When hexagonal ZnCu3 (P63/mmc, #194) is calculated with DFT-LDA, the mean atomic volume is 11.4 Å^3/atom.
When monoclinic SnInIBr2 (C2/m, #12) is calculated with BEEF-vdW, the mean atomic volume is 41.7 Å^3/atom.
We ran r2SCAN meta-GGA on orthorhombic FeCr2 (Cmcm, #63) (remark: doubtful) and found that its mean atomic volume is 11.6 Å^3/atom.
When monoclinic GaInAl2Te2SeS (Cm, #8) is calculated with HSE06+D3(BJ), the mean atomic volume is 27.3 Å^3/atom.
We ran DFT-LDA on rhombohedral graphite (C) (R-3m) (at 1.5 GPa) and found that its mean atomic volume is 7.9 Å^3/atom. In experiments on C (R-3m) at ambient pressure, the volume is 8.74 Å³/atom (diffraction).
We ran r2SCAN meta-GGA on tetragonal Au5ZrP (P4/mmm, #123) and found that its mean atomic volume is 18.7 Å^3/atom.
When orthorhombic ZnHgS2 (Pmn21, #31) is calculated with r2SCAN meta-GGA, the mean atomic volume is 22.5 Å^3/atom.
When orthorhombic elemental chlorine (Cl) (Cmce, #64) (at a pressure of 2 GPa) is calculated with BLYP+D3, the mean atomic volume is 24.7 Å^3/atom. In experiments on Cl (Cmce) at ambient pressure, the volume is 27.89 Å³/atom (55 K, diffraction).
We ran SevenNet-l3i5 (machine-learned potential) on rhombohedral Al4PtLaGe2 (R-3m, #166) and found that its mean atomic volume is 20.8 Å^3/atom.
We ran PET-OMat-S (machine-learned potential) on Cd6SeTe5 (P3m1) and found that its mean atomic volume is 35.2 Å^3/atom.
When hexagonal tantalum monosulfide (TaS) (P63/mmc, #194) is calculated with HSE06 hybrid DFT, the mean atomic volume is 15.1 Å^3/atom.
When tetragonal TiScY (I4mm, #107) is calculated with optB88-vdW, the mean atomic volume is 23.8 Å^3/atom.
When Fe2CoGe (P4/mmm) (-1% biaxial strain in the (100) plane) is calculated with BEEF-vdW, the mean atomic volume is 11.9 Å^3/atom.
When orthorhombic B4PAsSb2 (Pmm2, #25) (at a pressure of 4 GPa) is calculated with r2SCAN meta-GGA, the mean atomic volume is 14.8 Å^3/atom.
When hexagonal scandium sesquioxide (Sc2O3) (P63/mmc, #194) is calculated with DFT-LDA, the mean atomic volume is 11.7 Å^3/atom. Measurements on Sc2O3 (Ia-3) find a volume of 11.89 Å³/atom (296 K, diffraction).
We ran optPBE-vdW on tetragonal Pt6YSb (P4/mmm, #123) and found that its mean atomic volume is 17.5 Å^3/atom.
We ran DFT (PBEsol) on rock-salt HfN (Fm-3m) and found that its mean atomic volume is 11.3 Å^3/atom. In the lab, HfN (Fm-3m) shows a volume of 11.53 Å³/atom (diffraction).
We ran HSE06 hybrid DFT on orthorhombic TiW3C4 (Amm2, #38) and found that its mean atomic volume is 10.3 Å^3/atom.
When tetragonal SnAlAg2 (P4/mmm, #123) is calculated with r2SCAN+SOC, the mean atomic volume is 19.0 Å^3/atom.
When orthorhombic Sn2GeSi (Pmm2, #25) (at a pressure of 1 GPa) is calculated with DFT (PBEsol), the mean atomic volume is 27.2 Å^3/atom.
When trigonal VMnInCl6 (P312, #149) is calculated with DFT (PBEsol), the mean atomic volume is 25.6 Å^3/atom.
When rhombohedral AgFeSr2O6 (R-3, #148) is calculated with MS-PBEl, the mean atomic volume is 12.5 Å^3/atom.
We ran HSE06 hybrid DFT on cubic SnAlMo6 (Pm-3, #200) and found that its mean atomic volume is 15.7 Å^3/atom.
When tetragonal NiPdGe (P4/nmm, #129) ([110] axis strained uniaxially by +1%) is calculated with DFT (PBEsol), the mean atomic volume is 13.3 Å^3/atom.